Compound; Space group; Case; measured; Theory; Remark; Result
Cu4OS; P-43m; -; -; PBEsol; without LO-TO splitting; highest-frequency Γ mode without LO–TO splitting 603 cm⁻¹
BN; P-6m2; sheet, 2 layers; BN (cubic, F-43m): electron affinity = -0.3 eV; HSE06; doubtful; E_vac − E_CBM 0.86 eV
Mg2TiSnO6; R3; -; -; rigid-ion Morse (force field); -; "G_Hill 73.76 GPa; Hill Young's modulus E_H 191.1 GPa; maximum phonon frequency at Γ (simulation cell) 772.4 cm⁻¹; enthalpy of mixing ΔH_mix from the R-3 end members MgSnO3 and MgTiO3 1.548 meV atom⁻¹; ν (Hill average) 0.296; longitudinal wave speed c_L in a polycrystal 7.358 km s⁻¹"
Li6SbBi; R-3m, #166; neutral Bi antisite on the Sb site, -0.5% equibiaxial strain in (0001) ∥ cubic {111}, supercell size: 32 atoms, pure elemental reservoirs; -; PET-OMat-S (machine-learned potential); -; defect formation energy 0.47 eV
CoCu (11-20) surface; P-6m2, #187; 4.9 Å thick film; -; PBEsol; -; magnetic moment 0.86 μB/atom
W2Mo2Se3Te5; P3m1; As substituting for Te (site 4 of 5), 6.67% As; -; LDA; doubtful; "net μ_spin per cell 0.000 μB; largest single-site spin moment (m_max) 0.000 μB"
BaSrTi2O6; Cm; -; Ba0.5Sr0.5TiO3 (alloy, Pm-3m): optical gap = 3.2 eV (film, spin-coated at 8000 rpm on Si(100), annealed 850 C, reflectance Tauc plot); PBEsol0; -; calculated VBM–CBM gap 4.10 eV
SiGe (11-20) surface; P3m1, #156; 6.0 Å slab, dangling bonds saturated with H; -; PBE; -; "nucleus-to-nucleus film thickness excluding hydrogen atoms 4.009 Å; d_min (non-H atoms only) 2.359 Å"
GaVC2; P6_3mc, #186; -; -; MACE-MPA-0 (machine-learned potential); without LO-TO splitting; highest-frequency Γ mode without LO–TO splitting 651 cm⁻¹
rocksalt HfC; -; -; -; PBEsol; -; average DOS within approximately ±0.4 eV of the Fermi level 0.143 states/eV per atom
BiSbS3; C2/m, #12; ultrathin sheet, 2-layer slab; -; PBE+rVV10L; -; ionization energy 5.78 eV
GeCr2SiSe6; -; ultrathin sheet; -; PBE; -; magnetic moment 0.60 μB/atom
Rh2O3; R-3c; (0001) surface, 9.4 Å film; bulk Rh2O3 (III, Pbca): band gap = 1.2 eV; HSE06; -; calculated direct gap E_g,dir 1.942 eV
Pt2Ga3; P-3m1, #164; -; volume = 15.95 Å³/atom (diffraction); PET-OMAD-S (machine-learned potential); -; volume per atom 16.3 Å^3/atom
In3P2Sb (010) surface; Imm2, #44; 12.9 Å thick film; -; PBEsol; -; E_vac − E_CBM 4.15 eV
Ga2Al2PAs3; Amm2, #38; -; -; PBEsol; -; "G_Hill 42.97 GPa; Hill Young's modulus E_H 108.1 GPa"
VCo4Ni3Si4; Pm, #6; Cu atom occupying a Co lattice site (site 4 of 4), with 25% copper; -; r2SCAN; -; "average DOS within approximately ±0.4 eV of the Fermi level 0.536 states/eV per atom; spin polarization ratio near the Fermi energy -17.63 %; net μ_spin per cell 3.377 μB; largest single-site spin moment (m_max) 1.064 μB"
K2TaNbO6; Fm-3m, #225; -; -; PBE; -; E_form -2.61 eV/atom
HfTiO4; Pmc2_1, #26; neutral Hf vacancy, simulation box of 24 atoms; HfTiO4 (orthorhombic, Pbcn): optical gap = 3.42 eV (nanostructure, nanocrystalline sputtered film, allowed indirect transition, optical transmission); HSE06; -; "calculated maximum gap around the Fermi energy 2.529 eV; calculated energy of the lowest unoccupied state relative to the highest occupied state 1.303 eV; net μ_spin per cell 2 μB; largest single-site spin moment (m_max) 0.938 μB"
CsCl-type CoAl (110) surface; -; 8.1 Å thick film; -; MACE-MPA-0 (machine-learned potential); -; specific surface energy 2.10 J/m2
Ge2Si (001) surface; C2/c, #15; 16.2 Å slab, dangling bonds saturated with H; -; HSE06@PBE; -; ionization energy 4.75 eV
Pb2CdAs2; Cmc21; (100) surface, 4.5 Å film; -; PBE; -; specific surface energy 0.26 J/m2
α-Si3N4; P31c, #159; C atom occupying a N lattice site (site 4 of 4), 1-in-16 replacement; -; PBE+D3(BJ); -; "net μ_spin per cell 1 μB; largest single-site spin moment (m_max) 0.231 μB"
LaYNb2O8; C2, #5; Ti atom occupying a Nb lattice site (site 2 of 2), 1-in-4 replacement; -; MACE-MPA-0 (machine-learned potential); -; ΔE_sub 0.41 eV
Ga2SSe; -; ultrathin sheet; -; PBE; doubtful; E_vac − E_CBM 4.17 eV
LaNbN2Cl2; R3m, #160; -; -; optB88-vdW; doubtful: it includes the strain energy of another functional's geometry; E_form -1.80 eV/atom
Cu2ZrP2 (0001) surface; P-3m1, #164; 6.1 Å thick film; -; PET-OMAD-S (machine-learned potential); -; specific surface energy 0.83 J/m2
beta-Li5AlO4 (010) surface; -; 6.4 Å thick film; -; WC; -; E_vac − E_CBM 1.55 eV
In3AlO6; R3, #146; Hg atom occupying an In lattice site (site 3 of 3), 1-in-12 replacement; -; optB88-vdW; -; "net μ_spin per cell 1 μB; largest single-site spin moment (m_max) 0.123 μB"
Th2S3-type Ti2O3 (100) surface; Pnma, #62; 15.8 Å thick film; Ti2O3 (R-3c): work function = 3.9 eV (single crystal, (10-12) face, UHV cleaved); LDA; -; work function Φ 5.17 eV
calcite-type GaBO3; R-3c, #167; Si atom occupying a B lattice site, 1-in-8 replacement; -; PBE; -; "length of lattice vector a 4.679 Å; lattice parameter c 14.58 Å; average distance from the dopant site to its 3 nearest neighbors 1.668 Å; relative change in volume per atom 3.400 %"
BiSb3Te6; P1; -; -; PBE+D3(BJ); -; "length of lattice vector a 4.298 Å; b-axis lattice constant 7.455 Å; lattice parameter c 10.32 Å"